MgP4 (P21/c): calculated and measured properties

Volume: calculated: PET-OMat-S (machine-learned potential) 19.82 Å³/atom; HSEsol 19.2 Å³/atom; WC 19.37 Å³/atom; r²SCANh 19.65 Å³/atom; PBEsol+D3 19 Å³/atom; r²SCAN 19.73 Å³/atom; GGA-PBEsol 19.3 Å³/atom; HSE 19.5 Å³/atom; AM05 19.41 Å³/atom; r²SCAN+rVV10 19.52 Å³/atom; TPSS 19.74 Å³/atom; PET-OMAD-S (machine-learned potential) 19.28 Å³/atom; PET-MAD-S 1.6+D3(BJ) (machine-learned potential) 19.34 Å³/atom; GGA-PBE 19.99 Å³/atom | lab: 19.46 Å³/atom (diffraction)
Density: calculated: GGA-PBE 2.46 g/cm³; HSE 2.524 g/cm³; HSEsol 2.56 g/cm³; r²SCAN 2.49 g/cm³; r²SCAN+rVV10 2.52 g/cm³; LAK 2.46 g/cm³; r²SCANh 2.51 g/cm³ | lab: 2.56 g/cm³ (CdP4 type, powder, directly measured density)